DFT results

compound & space group & method & atomic volume [Å^3/atom] & observed \\
\hline
trigonal CdS & P3$_1$21 & rSCAN & 21.8 & CdS (F-43m): volume 24.81 Å³/atom (diffraction) \\